r2SCAN meta-GGA predicts that WC-type ZrS (-1% equibiaxial strain in (10-10)) has a unit-cell parameter c of 3.427 Å, a crystallographic density Dx of 5.785 g/cm3, an average nearest-neighbor distance of 2.626 Å, a distance from sulfur to the closest atom in its first coordination shell of 2.626 Å, a longest S bond length in the first coordination shell of 2.635 Å and an εzz (z normal to the (10-10) plane) of 0.851 %. When unstrained ZrS (P-6m2) is measured, a = 3.446, c = 3.445 Å (powder).
MACE-MPA-0 (machine-learned potential) gives Ta1 Ti2 W3 [P4/mmm] a bulk elastic modulus of 176 GPa.
DFT (PBEsol) predicts that Co1 Ni2 Pd1 [R3m] ((0001) biaxial strain, ε∥ = +2.4%, ε⊥ = 0) has a lowest zone-center optical phonon frequency (negative if imaginary) of 77.44 1/cm.
DFT (PBEsol) gives TiAgF6 [P-1] (+0.5% biaxial strain in the (001) plane) a cell volume per atom of 14.7 Å³ per atom. As measured, unstrained TiAgF6 (P-1) has a volume of 14.10 Å³/atom (diffraction).
DFT-LDA predicts that PbZn3Se4 [R3m] has an E_f of -0.53 eV per atom.
HSE06 hybrid DFT gives Ir2PtCuAl2 [C2] (remark: without LO-TO splitting) a maximum zone-center phonon frequency (no LO-TO splitting) of 336 1/cm.
rev-vdW-DF2 predicts that Ag1 Cu4 Li5 [Cmmm] ([100] axis strained uniaxially by -2.25%) has a density of states within about 0.2 eV of the Fermi energy of 0.311 states/eV per atom.
r2SCAN meta-GGA predicts that La1 O4 Y1 [P1] (+3% equibiaxial strain in (010)) has a longest Y bond length in the first coordination shell of 2.507 Å and an εzz (z normal to the (010) plane) of -2.312 %.
r2SCAN+SOC predicts that Zn4Si3GeN8 [P1] has a theoretical electronic band gap of 3.57 eV.
PET-MAD-S 1.6 (machine-learned potential) gives Sc4SbTe4 [C2/m] (-3% uniaxial strain along [001]) a ΔE vs. the undeformed cell of 5.565 meV atom⁻¹ and a σ (uniaxial, tension positive) of -2.109 GPa.
HSEsol gives Co3 Hf1 In3 Zn3 Zr2 [Imm2] (+1% equibiaxial strain in (001)) (remark: doubtful: the gap is so narrow that the bands may be crossed or inverted) a theoretical electronic band gap of 0.13 eV.
MACE-MPA-0 (machine-learned potential) gives CsHSe [P21/m] (remark: doubtful: it relaxed to a cell whose proportions differ from the given one's by over 8%; without LO-TO splitting) a maximum zone-center phonon frequency (no LO-TO splitting) of 2277 1/cm.
EAM (force field) predicts that Mo2 Ta1 W5 [I4/mmm] has a cell volume per atom of 16.1 Å³ per atom.
LDA+SOC gives IrRhCdPb [F-43m] an E_f of 0.17 eV per atom.
r2SCAN-L predicts that Al2 La1 Pt1 Zn1 [I4mm] has a density of states within about 0.2 eV of the Fermi energy of 0.553 states/eV per atom.
HSE06 hybrid DFT predicts that ordered Mg₀.₇₅Hg₀.₂₅O [P-6m2] has a cell volume per atom of 13.0 Å³ per atom.
HSEsol predicts that Cu2 La1 P2 [I4/mmm] has a lowest zone-center optical phonon frequency (negative if imaginary) of 91.01 1/cm.
AK13 predicts that K1 O4 Ta1 Tl2 [Cm] has a conduction-band effective mass of 1.08 m₀.
HSE06 hybrid DFT gives C2 S1 Se1 V4 [P-6m2] a lowest zone-center optical phonon frequency (negative if imaginary) of 115.2 1/cm.
DFT (PBEsol) gives Ag1 Ga2 Li1 Te4 [I-4] ([110] axis strained uniaxially by +1.2%) a cell volume per atom of 29.6 Å³ per atom.
DFT (PBEsol) predicts that Br2 F4 Ge1 Rb2 [I4/mmm] has a bulk elastic modulus of 15 GPa.
HSEsol gives Ge1 Pb1 Si2 Sn4 [Cm] (+3% equibiaxial strain in (001)) a theoretical electronic band gap of 0.00 eV.
HSE12s gives Al1 Ga1 La2 Zn2 [Cm] a theoretical electronic band gap of 0.00 eV.
DFT (PBEsol) predicts that Al2 Ga1 P3 [Imm2] has a bulk elastic modulus of 86 GPa.